Computed values

r2SCAN shifted to the HSE06 gap run on Sr3BiAlO6 (P2_1/c, No. 14) finished: principal index of refraction at λ = 589 nm with vibration direction 22° from c = 2.02, refractive index at 589 nm for light polarized along b = 2.03, index of refraction at 23° to the a-axis for a wavelength of 589 nm = 2.04
r2SCAN shifted to the HSE06 gap run on KTeO2F (P2_1/c, No. 14) finished: principal index of refraction at λ = 589 nm with vibration direction 51° from c = 1.72, index of refraction at 26° to the a-axis for a wavelength of 589 nm = 1.81, refractive index at 589 nm for light polarized along b = 1.81
r2SCAN shifted to the HSE06 gap run on Ra3Bi2O6 (I4/mmm, No. 139) finished: refractive index at 589 nm (E ⊥ c) = 2.65, n (E ∥ c, λ = 589 nm) = 2.34
r2SCAN+rVV10 shifted to the HSE06 gap run on C32H24N2O8Rh2 (C2/m, No. 12) finished: principal index of refraction at λ = 589 nm with vibration direction 17° from c = 1.69, index of refraction at 53° to the a-axis for a wavelength of 589 nm = 1.77, refractive index at 589 nm for light polarized along b = 2.11
r2SCAN+rVV10 shifted to the HSE06 gap run on C8H7NS (P2_1, No. 4) finished: refractive index at 589 nm for light polarized along b = 1.67, principal index of refraction at λ = 589 nm with vibration direction 16° from c = 1.89, index of refraction at 23° to the a-axis for a wavelength of 589 nm = 1.99
r2SCAN+rVV10 shifted to the HSE06 gap run on AuP10 (P-1, No. 2) finished: index of refraction at 14° to the a-axis for a wavelength of 589 nm = 3.33, refractive index at 589 nm in a direction 27° from the b axis = 3.82, principal index of refraction at λ = 589 nm with vibration direction 41° from c = 4.27
r2SCAN+U+rVV10 shifted to the HSE06 gap run on FeSbO2Br (P21) finished: index of refraction at 28° to the a-axis for a wavelength of 589 nm = 2.22, refractive index at 589 nm nearly normal to the ac plane = 2.27, principal index of refraction at λ = 589 nm with vibration direction 14° from c = 2.36
r2SCAN shifted to the HSE06 gap run on BeGeN2 (Pna2_1, No. 33) finished: n_a(589 nm) = 2.18, refractive index at 589 nm for light polarized along b = 2.18, n (E ∥ c, λ = 589 nm) = 2.22
r2SCAN shifted to the HSE06 gap run on Mg3H5F (P2/m, No. 10) finished: principal index of refraction at λ = 589 nm with vibration direction 43° from c = 1.74, index of refraction at 44° to the a-axis for a wavelength of 589 nm = 1.79, refractive index at 589 nm for light polarized along b = 1.80
r2SCAN shifted to the HSE06 gap run on Hg3O2Cl2 (P21/c) finished: index of refraction at 9° to the a-axis for a wavelength of 589 nm = 2.45, RI at 589 nm (close to the ab-plane normal) = 2.49, refractive index at 589 nm for light polarized along b = 2.50
r2SCAN+rVV10 shifted to the HSE06 gap run on CuC3NH4I (P-1, No. 2) finished: index of refraction at 25° to the a-axis for a wavelength of 589 nm = 2.00, principal index of refraction at λ = 589 nm with vibration direction 25° from c = 2.15, refractive index at 589 nm in a direction 54° from the b axis = 2.39
r2SCAN shifted to the HSE06 gap run on Ce2Hf2O5S2 (I4/mmm, No. 139) finished: refractive index at 589 nm (E ⊥ c) = 2.20, n (E ∥ c, λ = 589 nm) = 2.11
r2SCAN shifted to the HSE06 gap run on anti-B-sesquioxide-type trimagnesium dinitride finished: refractive index at 589 nm for light polarized along b = 2.23, principal index of refraction at λ = 589 nm with vibration direction 25° from c = 2.30, index of refraction at 15° to the a-axis for a wavelength of 589 nm = 2.38 [expt.: Mg3N2 (Ia-3): refractive index 2.3 (film, at 886 nm, spectroscopic ellipsometry)]
r2SCAN shifted to the HSE06 gap run on LiPaN2 (I4_1/amd, No. 141) finished: refractive index at 589 nm (E ⊥ c) = 2.73, n (E ∥ c, λ = 589 nm) = 2.80
r2SCAN+rVV10 shifted to the HSE06 gap run on CsLiUP2S8 (R-3c, No. 167) finished: refractive index at 589 nm (E ⊥ c) = 2.20, n (E ∥ c, λ = 589 nm) = 2.28
r2SCAN+U shifted to the HSE06 gap run on BiCuCr2O8 (I-4m2, No. 119) finished: refractive index at 589 nm (E ⊥ c) = 2.68, n (E ∥ c, λ = 589 nm) = 2.63